Compound	Symmetry	System	Method	Remark	Result	measured
BiNbTe4	#187	-	PBE+D3(BJ)	-	cell volume per atom 28.0 Å^3/atom	-
HfCrN2	P-6m2	-	SevenNet-l3i5 (machine-learned potential)	-	cell volume per atom 10.5 Å^3/atom	-
CdZnSe2	P3m1	on the lattice of CdZnS2	DFT (PBEsol)	-	calculated energy gap 0.99 eV	unstrained CdZnSe2 (alloy, F-43m): band gap = 2.1 eV (experimental value quoted from Adachi's 2009 compilation)
CaBeO4	P21/c	-	r2SCAN+D4	-	hole effective mass mh* harmonically averaged over directions 2.270 m_e	-
Sr4SeS3	#221	-	GW (G0W0@PBEsol)	-	calculated energy gap 3.65 eV	-
LiMnNBr	#187	P = 4 GPa	r2SCAN meta-GGA	-	total magnetic moment per atom 0.88 μB/atom	-
ilmenite-type SnMnO3	#148	P = 2.5 GPa	DFT (PBEsol)	-	maximum spin magnetic moment on a single atom 3.978 μ_B	-
PbMgSeTe	#160	-	SevenNet-l3i5 (machine-learned potential)	without LO-TO splitting	highest optical phonon frequency at Γ 190 cm-1	-
GeBi4Te7	#164	uniaxial strain ∥ [11-20]: +1.2%	DFT-LDA	-	hole effective mass mh* harmonically averaged over directions 0.068 m_e	-
WMo2N3	#187	-	PET-OMat-S (machine-learned potential)	-	polycrystalline shear modulus in the Voigt-Reuss-Hill approximation 218.5 GPa; polycrystalline Young's modulus (Hill) 542.5 GPa; C11 554.7 GPa; C12 220.0 GPa; C13 218.3 GPa; C33 749.9 GPa	-
MnTaN2	P-6m2	-	WC	not the ground state	cell volume per atom 9.6 Å^3/atom	-
CdZn3O4	#38	-	PW91	-	formation enthalpy -1.31 eV per atom	-